Simulation summary

Crystal	Space group	System	expt.	Theory	Remark	Theoretical largest energy gap near the Fermi level [eV]	Theoretical HOMO-LUMO energy gap ΔEHL [eV]
wurtzite MgTe	P6₃mc	Be dopant on a Mg site, doped with 6.25% beryllium	undoped MgTe (β, wurtzite, P63mc): band gap 3.49 eV (direct)	DD-RSH-CAM	doubtful: differences from other cells or methods may come from unequal k-meshes, smearings or other settings	3.647	3.647
Pb₃O₄	Pbam	-	Pb3O4 (P42/mbc): band gap 2.1 eV (n-type)	B3PW91	-	2.282	2.282
KZnB₃O₆	P1̄	neutral native Zn interstitial, simulation box of 44 atoms	-	r2SCAN-L	-	2.786	2.786
LaVO₄	I4₁/a	-	LaVO4 (monoclinic monazite, P21/c): band gap 3.5 eV (powder)	Hartree-Fock	-	13.96	13.96
Rb₂NaCrCl₆	Fm3̄m	-	-	vdW-DF-cx	-	1.494	1.494
orthorhombic SrZrO₃	Pnma	-	-	HISS	-	6.206	6.206
SrCuInS₃	Cmcm	-	-	AM05	-	0.542	0.542
TiSn₃S₈	P3m1	-	-	HSE06+D3(BJ)	-	1.263	1.263